Na2PPt (#160) by r2SCAN meta-GGA -> resistivity ρ at 300 K 30.9 uOhm cm
Al3BeCa (#107) by r2SCAN meta-GGA -> resistivity ρ at 300 K 9.2 uOhm cm
OsTa2W (#123) by DFT (PBEsol) -> resistivity ρ at 300 K 10.5 uOhm cm
rock-salt yttrium monoantimonide (#225) by r2SCAN meta-GGA -> resistivity ρ at 300 K 24.3 uOhm cm
CuHf2Sb3 (#115) by r2SCAN meta-GGA -> resistivity ρ at 300 K 44.1 uOhm cm
AgCu4Zr (#216) by DFT (PBEsol) -> resistivity ρ at 300 K 31.8 uOhm cm
Hf2CN (R-3m) by DFT (PBEsol) -> resistivity ρ at 300 K 10.1 uOhm cm
ordered CaMg0.5Cd0.5 (#123) by DFT (PBEsol) -> resistivity ρ at 300 K 12.6 uOhm cm
LiLaI2 (P-3m1) by r2SCAN meta-GGA -> resistivity ρ at 300 K 61.5 uOhm cm
vanadium aluminium carbide MAX phase by DFT (PBEsol) -> resistivity ρ at 300 K 16.3 uOhm cm [experimental value: resistivity 25 μΩ cm (211 MAX phase, 300 K)]
Nb3Au2 (I4/mmm) by DFT (PBEsol) -> resistivity ρ at 300 K 25.1 uOhm cm
BaCu2 (#191) by r2SCAN meta-GGA -> resistivity ρ at 300 K 17.0 uOhm cm
AlOs2Si (#225) by DFT (PBEsol) -> resistivity ρ at 300 K 9.0 uOhm cm
CaHNiP (#129) by DFT (PBEsol) -> resistivity ρ at 300 K 28.7 uOhm cm
CaZn5 (#191) by r2SCAN meta-GGA -> resistivity ρ at 300 K 12.2 uOhm cm
AsBaCa (#139) by DFT (PBEsol) -> resistivity ρ at 300 K 54.6 uOhm cm
KGa2Al2 (I4/mmm) by DFT (PBEsol) -> resistivity ρ at 300 K 13.6 uOhm cm
CoSn-type PtTl by r2SCAN meta-GGA -> resistivity ρ at 300 K 16.9 uOhm cm
AsSiTa (#129) by r2SCAN meta-GGA -> resistivity ρ at 300 K 42.5 uOhm cm [experimental value: AsSiTa (P4/nmm): resistivity 398 μΩ cm (nanostructure, 725 nm, 300 K, four-terminal resistance)]
LaMg2P2 (P-3m1) by DFT (PBEsol) -> resistivity ρ at 300 K 34.4 uOhm cm
Ag2Ca (#227) by r2SCAN meta-GGA -> resistivity ρ at 300 K 12.8 uOhm cm
Cu4KS3 (#123) by r2SCAN meta-GGA -> resistivity ρ at 300 K 82.5 uOhm cm [experimental value: resistivity 250 μΩ cm (298 K)]
Li2PdAl (F-43m) by DFT (PBEsol) -> resistivity ρ at 300 K 7.4 uOhm cm
CNTaZr (#123) by DFT (PBEsol) -> resistivity ρ at 300 K 15.5 uOhm cm
In2LaSn (#123) by r2SCAN meta-GGA -> resistivity ρ at 300 K 16.9 uOhm cm
CaN3Ti2 (#164) by r2SCAN meta-GGA -> resistivity ρ at 300 K 70.3 uOhm cm
AsCuGeZr (#129) by DFT (PBEsol) -> resistivity ρ at 300 K 17.4 uOhm cm
Mg2Pt (#140) by DFT (PBEsol) -> resistivity ρ at 300 K 8.2 uOhm cm
B2CoIr (#187) by DFT (PBEsol) -> resistivity ρ at 300 K 8.8 uOhm cm
P2RbRh2 (#139) by r2SCAN meta-GGA -> resistivity ρ at 300 K 20.3 uOhm cm
SSnTh (#129) by r2SCAN meta-GGA -> resistivity ρ at 300 K 13.2 uOhm cm
CsCl-type GaNi by r2SCAN meta-GGA -> resistivity ρ at 300 K 10.4 uOhm cm